Calculated properties

Within a Pourbaix diagram (r2SCAN, with tabulated energies of ions and oxides), tetragonal TiPbO₃ is found to have a highest proportion of atoms, excluding oxygen and hydrogen, that pass into solution or the gas phase between pH 5 and 9 and between 0.6 and 1 V of 50 %, a volume ratio of oxygen-containing solid products to the parent phase at its least stable point within pH 5 to 9 and 0.6 to 1 V of 0.5, a max. ΔG_pbx (pH 5 to 9, 0.6 to 1 V) of 0.04 eV atom⁻¹ and a log10(max. solubility in mol/kg) within the Pourbaix window of pH 5–9 and 0.6 to 1 V of -0.80.